pyrite-type OsTe2 | DFT (PBEsol) (remark: without LO-TO splitting) | highest zone-center phonon frequency: 208 cm⁻¹
HfTa3Al2C2 (P3m1) | PET-OMat-S (machine-learned potential) (remark: without LO-TO splitting) | highest zone-center phonon frequency: 654 cm⁻¹
B2 ZnY | DFT (PBE) (remark: without LO-TO splitting) | highest zone-center phonon frequency: 139 cm⁻¹
AuCu2In (P3m1) | PET-OMat-S (machine-learned potential) (remark: doubtful: it relaxed to a cell whose proportions differ from the given one's by over 8%; without LO-TO splitting) | highest zone-center phonon frequency: 217 cm⁻¹
HfMoC (P3m1) | DFT (PBEsol) (remark: without LO-TO splitting) | highest zone-center phonon frequency: 632 cm⁻¹
ilmenite CdSnO3 (R-3) | DFT (PBEsol) (remark: without LO-TO splitting) | highest zone-center phonon frequency: 596 cm⁻¹
ordered Mg0.5Zn0.5O (P3m1) | PET-OMat-S (machine-learned potential) (remark: without LO-TO splitting) | highest zone-center phonon frequency: 517 cm⁻¹
ZnTe (F-43m) | DFT (PBEsol) (remark: without LO-TO splitting) | highest zone-center phonon frequency: 186 cm⁻¹ [observed: highest zone-centre phonon 177 cm⁻¹ (zinc blende, single crystal, 300 K, off-resonance Raman)]